r²SCAN predicts that SnHfGe2 (space group R3m) has a crystal density of 6.430 g/cm³, a mean NN distance of 2.643 Å, an a of 4.305 Å, a unit-cell parameter c of 21.36 Å and an avg. NN distance at the Hf site (4 neighbors) of 2.636 Å. GFN1-xTB (tight binding) gives Pb3CdTe4 (space group Pm-3m) (+1.6% biaxial strain in the (001) plane) a strain energy Es of 11.55 meV per atom and an average of the two in-plane principal stresses (tension taken as positive) of 3.638 GPa. r²SCAN predicts that ZnRbCO3F (space group P-6m2) has an E_form of -1.80 eV per atom. GLLB-SC gives Ti2CaSrO6 (space group Cmcm) a theoretical VBM–CBM gap of 4.19 eV. GGA-PBEsol gives a 2D sheet of CdZnP2S6 (+2% biaxial strain in its plane) an E_vac − E_CBM of 4.56 eV. GGA-PBE predicts that LaKSi4 (space group Pmmm) (+2% biaxial strain in the (100) plane) (remark: doubtful) has a strain energy Es of 4.525 meV per atom. HSE03 predicts that GeSc2SeTe3 (space group Imm2) (at 3 GPa) has a theoretical VBM–CBM gap of 0.52 eV. PET-OMAD-S (machine-learned potential) predicts that LaAg2PS4 (space group C2/m) has an E_form of -0.61 eV per atom. GGA-PBEsol predicts that chalcopyrite copper aluminium disulphide (space group I-42d) has a temperature of fusion (T_fus) of 1302 K. In the lab, it shows a melting point of 1575 K. vdW-DF-cx gives MoTaS2Te2 (space group P-6m2) (+0.8% uniaxial strain along [0001]) a volume of 21.7 A^3/atom. GGA-PBEsol predicts that TlPd5As (space group P4/mmm) (+2% uniaxial strain along [100]) has a volume of 16.2 A^3/atom. GGA-PBEsol gives rock-salt SiC (space group Fm-3m) (+2% biaxial strain in the (001) plane) (remark: without LO-TO splitting) a maximum zone-center phonon frequency (no LO-TO splitting) of 523 cm^-1. Experiment gives unstrained SiC (3-layer polytype, F-43m) a highest zone-centre phonon of 795 cm⁻¹ (Raman).